Crystal, Space group, System, Method, Computed minimum direct band gap [eV], expt.
ScAgSe₂, "R3m, rhombohedral", on the lattice of ScAgS2, DFT (PBEsol), 1.161, -
ordered Si₀.₅Ge₀.₅O₂, "Cmmm, orthorhombic", -, GW (G0W0 from LDA), 5.492, -
ordered CsSn₀.₅Ge₀.₅I₃, "P4/m, tetragonal", -, HSE06@PBE, 0.663, "CsSn0.5Ge0.5I3 (alloy, R3m): band gap 1.5 eV (film, optical absorption)"
Pb₂MgMoO₆, "I4/m, tetragonal", -, HSE06@PBE, 3.649, -